Within DFT-PBE, the (100) facet of Te5Se (C2) (5.8 Å thick film) is found to have a calculated band gap of 0.23 eV.
The (010) facet of monoclinic NaOH (10.1 Å thick film) was studied in PBE+D3(BJ), where its electron affinity equals 1.51 eV.
The (111) facet of CdH2 (Fm-3m) (8.8 Å thick film) was studied in r²SCAN+D3(BJ)-ATM, where its ionization energy equals 4.57 eV.
Al6Ga2Te3Se5 (Pm) was studied in r²SCAN+D3(BJ), where its hole mass (harmonic mean over directions) equals 0.424 m_e.
Indium substituting for germanium (site 1 of 2) in SnGe2SeTe2 (Cm) (1 of 8 replaced) was studied in DFT-r2SCAN, where its calculated widest gap near the Fermi level equals 0.328 eV and its calculated gap between filled and empty levels equals 0.000 eV.
The (111) facet of Au (14.2 Å thick film) was studied in DFT-r2SCAN (remark: doubtful), where its work function equals 5.13 eV. Experimentally, it has a work function of 5.31 eV ((111) face).
Within PBE+D3, a neutral copper interstitial defect in thortveitite-type In2Si2O7 (33-atom host supercell) (remark: doubtful) is found to have a net spin moment of the cell of 0.330 μB and a largest spin moment on one atom of 0.157 μB.
Germanium substituting for antimony in gamma-MgAgSb (1 of 8 replaced) was studied in LDA+SOC, where its density of states within about 0.4 eV of the Fermi level equals 0.170 states/eV per atom.